At the DFT (PBE) level, diamond (carbon) shows a volume of 6 Å³ per atom. When it is measured, the volume is 5.67 Å³/atom (323 K, diffraction). At the PET-OMAD-S (machine-learned potential) level, TaNb5C2N4 (space group C2/m) shows a volume of 11 Å³ per atom. At the DFT (PBEsol) level, InGaPAs (space group P3m1) (+0.5% biaxial strain in the (11-20) plane) shows a volume of 24 Å³ per atom. At the DFT (PBEsol) level, PtNiGe2 (space group Pmc2_1) (-2% uniaxial strain along [001]) shows a volume of 15 Å³ per atom. At the PET-OMAD-S (machine-learned potential) level, β-molybdenum disilicide (space group P6_222) (+0.8% uniaxial strain along [1-100]) shows a volume of 13 Å³ per atom. Experimentally, unstrained MoSi2 (I4/mmm) has a volume of 13.42 Å³/atom (diffraction). At the PBE+D3(BJ) level, CO2 (space group Ima2) (-2% biaxial strain in the (010) plane) shows a volume of 9 Å³ per atom. In the lab, unstrained CO2 (Pa-3) shows a volume of 14.82 Å³/atom (150 K, diffraction). According to MACE-MPA-0 (machine-learned potential), MoAg (space group P-6m2) has a volume of 16 Å³ per atom. According to SevenNet-0 (machine-learned potential), IrAg3N (space group Pm-3m) has a volume of 15 Å³ per atom. According to PET-OMat-S (machine-learned potential), TiNbS4 (space group I41/a) has a volume of 19 Å³ per atom. According to r2SCAN+rVV10, FeCo2Te4 (space group C2/m) (remark: doubtful) has a volume of 20 Å³ per atom. According to DFT (r2SCAN), BeSnCTe (space group I212121) (at 3 GPa) has a volume of 19 Å³ per atom. According to rSCAN, HfB12 (space group Fm-3m) has a volume of 8 Å³ per atom.